Calculated properties

- LuNbO4 in P-4m2, at p = 16 GPa: PBE+rVV10L (remark: doubtful) CBM effective mass 0.58 mₑ
- ordered Cd0.5Zn0.5S in P3m1: DFT-LDA CBM effective mass 0.14 mₑ
- Ta2O5 in Cmmm, under biaxial strain of -1.5% in the (010) plane: DFT-LDA (remark: doubtful) CBM effective mass 0.38 mₑ
- BaPb2Sn3O9 in P4/mmm, +1.5% [110] uniaxial strain: DFT (PBEsol) CBM effective mass 0.22 mₑ
- ScAl3O6 in R3: rSCAN CBM effective mass 2.65 mₑ
- Li2BiNbO6 in Fm-3m, keeping the Li2TaNbO6 lattice: revTPSS CBM effective mass 0.28 mₑ
- calomel (HgCl), under biaxial strain of +1% in the (100) plane: r2SCAN meta-GGA CBM effective mass 0.66 mₑ
- Na3BN2 in P21/c, +1.6% biaxial strain in the (100) plane: r2SCAN meta-GGA CBM effective mass 0.46 mₑ
- ordered Ge0.125Si0.875 in R3m, +3% strain along [0001], no Poisson relaxation: GFN1-xTB (tight binding) (remark: doubtful: the gap is so narrow that the bands may be inverted) CBM effective mass 0.31 mₑ
- rock-salt TlBr in Fm-3m, keeping the TlI lattice: AM05 CBM effective mass 0.36 mₑ; vs experimental value: unstrained TlBr (Pm-3m): electron mass 0.52 m_e (polaron mass, low temperature, cyclotron resonance)
- cubic SrTiO3 in Pm-3m: DFT (PBEsol) CBM effective mass 0.54 mₑ; vs experimental value: electron mass 1.8 mₑ (roughly, a density-of-states mass, at light doping, below 9 K, from the electronic specific heat, on Nb-doped single crystals)
- GaAlB2N4 in Pmm2: rev-vdW-DF2 CBM effective mass 0.52 mₑ
- MgSnSiO5 in Amm2, +0.8% [001] uniaxial strain: DFT (PBE) CBM effective mass 0.34 mₑ
- Mg2ZnO3 in P-3m1, under biaxial strain of -0.5% in the (11-20) plane: SCAN CBM effective mass 0.33 mₑ
- ordered CsPbCl1.5Br1.5 in Pmmm: DFT-LDA CBM effective mass 0.19 mₑ
- Na5Sb5P6H2 in Cm, shear strain of +4.5% between the [100] and [010] directions: DFT (PBE) CBM effective mass 0.43 mₑ
- InGaO3 in R3c: GLLB-SC CBM effective mass 0.24 mₑ
- CaZn5O6 in Cm: BLYP CBM effective mass 0.21 mₑ
- HfSn2SiO8 in Pmmm: mBJ CBM effective mass 0.36 mₑ
- ordered Ga0.5Al0.5P in P3m1: r²SCAN+D3(BJ) CBM effective mass 0.35 mₑ
- NaMg4LaSb4 in P2/m: r2SCAN meta-GGA CBM effective mass 0.36 mₑ
- BiAl3O6 in Pm: DFT (PBEsol) CBM effective mass 0.82 mₑ
- ordered Hf0.25Ti0.75O2 in C222: RPBE CBM effective mass 0.77 mₑ
- Na4SSe in Amm2, on the lattice of Ag4SSe: r2SCAN meta-GGA CBM effective mass 0.25 mₑ